DFT results

| compound | space group | measured | functional | cell volume per atom [A^3/atom] |
|---|---|---|---|---|
| Ti3TaAl4 intermetallic | C2/m | - | r²SCAN | 16.1 |
| MnFe2Ni intermetallic | R-3m | - | MEAM (force field) | 11.8 |
| SiP | P-3m1 | SiP (Cmc21): volume = 20.64 Å³/atom (293 K, diffraction) | LDA | 19.2 |
| strontium lanthanum platinum arsenide SrLaPt2As2 | P-3m1 | - | PET-OMat-S (machine-learned potential) | 23.6 |
| Mg2SiO4 | Cmc2_1 | Mg2SiO4 (Pnma): volume = 10.37 Å³/atom (295 K, diffraction) | HSE | 8.6 |
| zirconium molybdenum silicide ZrMo2Si6 | C222 | - | WC | 14.3 |
| lithium scandium rhodium phosphide LiScRhP | F-43m | - | r²SCAN50 | 13.4 |
| Ag2CdSiS4 | Pmn2_1 | - | HSE | 22.5 |